Computed values

With DFT (r2SCAN), we obtain for monoclinic diiodine pentoxide (I2O5) (space group #14) a calculated band gap E_g of 3.2 eV.
Calculations on tetragonal LaNb2O8Sc (space group #82) with DFT (PBE) yield a calculated E_g (direct) of 3.611 eV.
Calculations on LiMgF2 (space group P4/mmm) (at 10 GPa) with r2SCAN+D3(BJ) yield a V/N of 11 Å3/atom.
With DFT (PBE), we obtain for rhombohedral O3Rb2Sn2 (space group #166) a harmonic average of the effective mass of holes over crystal directions of 0.251 m₀.
With DFT (PBE), we obtain for monoclinic Ga2Ni3Sb2 (space group #12) (uniaxial strain ∥ [100]: +1.5%) a D(E) averaged from about 0.2 eV below to about 0.2 eV above E_F of 0.463 states/eV per atom, a strain energy of 1.263 meV/atom and a uniaxial stress (tension positive) of 1.682 GPa.
Calculations on orthorhombic AlBP2 (space group #38) with PBE+D3(BJ) yield a density of 2.271 g/cc, a mean distance to the closest neighbouring atom of 1.988 angstrom, a lattice constant a of 6.595 angstrom, a lattice parameter b of 3.490 angstrom, a c of 19.01 angstrom and an average first-shell bond length around the P site of 1.987 angstrom.
Calculations on NbMoSe3Te (space group P3m1) (-0.8% biaxial strain in the (0001) plane) with DFT (LDA) yield a calculated band gap E_g of 0.0 eV.
Calculations on monoclinic HgSe3Si (space group #8) (P = 1.5 GPa) with optB86b-vdW yield a D(E) averaged from about 0.2 eV below to about 0.2 eV above E_F of 0.073 states/eV per atom.
Calculations on TiSn3S4Se4 (space group C2/m) (+2% biaxial strain in the (010) plane) with revTPSS yield a D(E) averaged from about 0.4 eV below to about 0.4 eV above E_F of 0.244 states/eV per atom.
Calculations on monoclinic ordered MgIn0.5Al1.5O4 (space group #8) (biaxial ε_∥ = -0.8%, (100) plane) with PET-OMAD-S+D3(BJ) (machine-learned potential) yield a V/N of 10 Å3/atom.
Calculations on trigonal AgAlCu2 (space group #164) (at the lattice parameters of NiAgCu2) with DFT (PBEsol) yield a mean distance to the closest neighbouring atom of 2.539 angstrom and an average distance from the Al site to its 12 nearest neighbors of 2.568 angstrom.
Calculations on hcp copper (space group #194) (biaxial ε_∥ = +3%, (11-20) plane) with MEAM (force field) yield a min. optical phonon freq. at Γ (imag. as negative) of 92.80 cm⁻¹.
Calculations on YSc4AlN6 (space group Pm) (+1.2% shear strain between [001] and [010]) with DFT (PBEsol) yield a strain energy of 0.724 meV/atom and a shear stress σ_s of 1.709 GPa.
Calculations on orthorhombic ordered Ba0.5Ca0.5Ga2 (space group #47) with MACE-MPA-0 (machine-learned potential) yield a V/N of 26 Å3/atom.
Calculations on rhombohedral ordered AlP0.5As0.5 (space group #160) with DFT (PBEsol) yield a V/N of 22 Å3/atom.
Calculations on tetragonal N5NbTi3Zr (space group #107) (biaxial ε_∥ = -1.2%, (001) plane) with DFT (r2SCAN) yield a D(E) averaged from about 0.2 eV below to about 0.2 eV above E_F of 0.352 states/eV per atom and a mean in-plane stress (negative in compression) of -8.789 GPa.
With GFN1-xTB (tight binding), we obtain for orthorhombic ordered W0.25Mo0.75Se2 (space group #25) (applied [100]–[010] shear of +2.4%) a harmonic average of the effective mass of holes over crystal directions of 0.968 m₀, a strain energy of 0.285 meV/atom and a shear stress σ_s of 0.190 GPa.
Calculations on monoclinic ordered InP0.4As0.6 (space group #8) with DFT (LDA) yield a V/N of 27 Å3/atom.
Calculations on CsCl-type YZn with DFT (r2SCAN) yield a D(E) averaged from about 0.2 eV below to about 0.2 eV above E_F of 0.911 states/eV per atom and a mean carrier speed at the Fermi energy of 3.816 10⁵ m/s.
With DFT (PBE), we obtain for orthorhombic CoNiPdRu (space group #47) (at the lattice parameters of FeCoPdNi) a mean distance to the closest neighbouring atom of 2.566 angstrom and an average distance from the Ru site to its 12 nearest neighbors of 2.596 angstrom.
With DFT (r2SCAN), we obtain for hexagonal germanium monoselenide (GeSe) (space group #186) (P = 2 GPa) a ΔH relative to the NaCl-type structure of 189.0 meV/atom.
Calculations on rhombohedral CaMnS2 (space group #160) with DFT (LDA) (remark: not the ground state) yield a highest spin magnetic moment among all atomic sites of 4.668 μB.
Calculations on CSi5 (space group P3m1) with PET-OMat-S (machine-learned potential) yield an enthalpy of formation of 0.3 eV per atom.
With SevenNet-l3i5 (machine-learned potential), we obtain for tetragonal Co4MnNi3 (space group #115) (uniaxial strain ∥ [001]: +1%) a strain energy of 0.541 meV/atom and a uniaxial stress (tension positive) of 1.597 GPa.
With LDA (VWN), we obtain for tetragonal Co9Fe2Mn (space group #123) a D(E) averaged from about 0.4 eV below to about 0.4 eV above E_F of 1.514 states/eV per atom, a degree of spin polarisation around E_F of -16.43 % and a highest spin magnetic moment among all atomic sites of 2.512 μB.
With DFT (LDA), we obtain for tetragonal O6PbSrTi2 (space group #123) ((001) biaxial strain, ε_∥ = -3%, ε_⊥ = 0) a harmonic average of the effective mass of holes over crystal directions of 0.729 m₀.
With PBE+U, we obtain for K2V2B2O7 (space group P-31c) a highest spin magnetic moment among all atomic sites of 1.860 μB.
With DFT (PBEsol), we obtain for trigonal C5Si3Ti2 (space group #156) (uniaxial strain ∥ [0001]: -0.5%) (remark: doubtful) a static ε_r of 18.
With DFT (PBEsol), we obtain for rhombohedral ordered Hf0.4Zr0.4Ti0.2O2 (space group #166) an effective mass of electrons of 2.97 m₀.
Calculations on Sc4GaN5 (space group R-3m) (on the lattice of Sc4InN5) with DFT (PBEsol) yield a mean distance to the closest neighbouring atom of 2.246 angstrom and an average distance from the Ga site to its 6 nearest neighbors of 2.206 angstrom.
Calculations on orthorhombic Br6CdCs2Pb (space group #25) with PET-OMAD-S (machine-learned potential) yield a V/N of 37 Å3/atom.
With DFT (r2SCAN), we obtain for AuMg (space group P63/mmc) a V/N of 21 Å3/atom. Experiment gives AuMg (Pm-3m) a volume of 17.48 Å³/atom (diffraction).